| formula | space group | system | theory | remark | result | experiment |
|---|---|---|---|---|---|---|
| GaCl2Br | C2/m | at 4.5 GPa | PBEsol+D3(BJ) | - | calculated minimum direct band gap 3.545 eV | - |
| SiO2 | I41/amd | on the lattice of GeO2 | HSE06 | - | calculated minimum direct band gap 5.952 eV | unstrained SiO2 (P42/mnm): optical gap 8.75 eV (single crystal, 290 K, optical absorption threshold) |
| Ca2LaTaO6 | R-3 | at 20 GPa | HSE06 | - | calculated minimum direct band gap 5.548 eV | - |
| ScInN2 | P3m1 | -1.5% uniaxial strain along [1-100] | HSE06 | - | calculated minimum direct band gap 2.394 eV | - |
| monoclinic Ag₂InGaSe₂Te₂ | C2, no. 5 | - | B3PW91 | - | calculated minimum direct band gap 1.395 eV | - |
| Sn2GeSi5 | P3m1 | +1.6% biaxial strain in the (0001) plane, other dimensions held | HISS+SOC | doubtful | calculated minimum direct band gap 0.287 eV | - |
| rhombohedral Sr₄SnS₅ | R3̄m, no. 166 | - | PBEsol0 | - | calculated minimum direct band gap 3.048 eV; polycrystalline shear modulus in the Voigt-Reuss-Hill approximation 34.90 GPa; VRH-averaged elastic modulus E 86.96 GPa; second-order elastic constant C11 100.1 GPa; second-order elastic constant C12 29.78 GPa; second-order elastic constant C13 40.35 GPa | - |
| rhombohedral In₂Ga₂S₃Se | R3m, no. 160 | under biaxial strain of +2% in the (0001) plane | rVV10 | - | calculated minimum direct band gap 0.226 eV | - |
| MgTiRhGa | F-43m | - | mTASK | - | calculated minimum direct band gap 1.692 eV | - |
| rhombohedral Be₂Zn₃Se₃Te₂ | R3m, no. 160 | - | vdW-DF3-opt2 | - | calculated minimum direct band gap 0.711 eV | - |
| NaIn3P2Te2 | P-4m2 | - | DD-r2SCANH | - | calculated minimum direct band gap 1.534 eV | - |
| Cd3Hg2Zn2Te7 | R3m | - | PBEsol | doubtful: the gap is so narrow that the bands may be crossed or inverted | calculated minimum direct band gap 0.074 eV | - |
| tetragonal Al₄C₂SSe | I4̄, no. 82 | applied [100]–[001] shear of +3.6% | GW (G0W0@r2SCAN) | - | calculated minimum direct band gap 2.373 eV | - |
| CaY2SnO6 | R3 | - | HSE06 | - | calculated minimum direct band gap 5.520 eV | - |
| K2NaH2F | Cm | +2.4% biaxial strain in the (001) plane | GW (G0W0@r2SCAN) | - | calculated minimum direct band gap 6.261 eV | - |
| post-perovskite MgGeO3 | Cmcm | +1% biaxial strain in the (010) plane | HSE06 | - | calculated minimum direct band gap 4.555 eV | unstrained MgGeO3 (Pbca): optical gap 5.68 eV (polycrystal, 295 K, diffuse reflectance) |
| orthorhombic Rb₃K₂I₅ | Immm, no. 71 | - | PBEsol | - | calculated minimum direct band gap 3.164 eV | - |
| tetragonal Cs₄SeTe | P4/mmm, no. 123 | - | DD-r2SCANH | - | calculated minimum direct band gap 3.501 eV | - |
| hexagonal Y₃CuSnSe₇ | P6₃, no. 173 | - | HSE06 | - | calculated minimum direct band gap 1.977 eV | - |
| LiLa2AuO2Te2 | P-4m2 | -0.75% biaxial strain in the (001) plane | HSE06 | - | calculated minimum direct band gap 2.205 eV; strain energy Es 1.022 meV atom⁻¹; mean in-plane stress (negative in compression) -0.953 GPa | - |
| Ga2Al2N3As | Cmm2 | - | HSE06 | - | calculated minimum direct band gap 0.372 eV | - |
| SnGeO4 | I-4m2 | -0.8% biaxial strain in the (001) plane | evGW@r2SCAN | - | calculated minimum direct band gap 4.828 eV | - |
| orthorhombic In₃BP₄ | Pmm2, no. 25 | - | GW (G0W0@PBE) | - | calculated minimum direct band gap 1.121 eV | - |
| rhombohedral alite (tricalcium silicate) | - | +1% [0001] uniaxial strain, lateral dimensions fixed | HSE06 | - | calculated minimum direct band gap 4.837 eV | - |
| rhombohedral BeHgZn₂S₄ | R3m, no. 160 | -0.75% uniaxial strain parallel to [11̄00] | HSE06 | - | calculated minimum direct band gap 2.006 eV | - |
| rhombohedral MgZnSeTe | R3m, no. 160 | - | WC | - | calculated minimum direct band gap 1.438 eV | - |
| Ta2O5 | Pmmn | -3% biaxial strain in the (001) plane, other dimensions held | TM | - | calculated minimum direct band gap 3.455 eV | unstrained Ta2O5 (Amm2): band gap 4.0 eV (powder, diffuse reflectance) |
| monoclinic PNO₂F₆ | C2/m, no. 12 | pressure: 1 GPa | HSE06+D3 | - | calculated minimum direct band gap 5.866 eV | - |
| tetragonal NaLi₂F₃ | I4/mmm, no. 139 | - | PBEsol | - | calculated minimum direct band gap 5.764 eV | - |
| 1T-HfS2 | P-3m1 | -1.5% uniaxial strain along [11-20] | HSE06+D3(BJ) | - | calculated minimum direct band gap 2.728 eV | - |
| cubic PbZn₃S₄ | P4̄3m, no. 215 | - | HSE06 | - | calculated minimum direct band gap 2.587 eV; direction-averaged hole mass mh (harmonic mean) 0.828 m0 | - |
| tetragonal Zr₂Pt₂GaSb | I4̄2d, no. 122 | pressure: 2 GPa | r2SCAN | - | calculated minimum direct band gap 1.230 eV | - |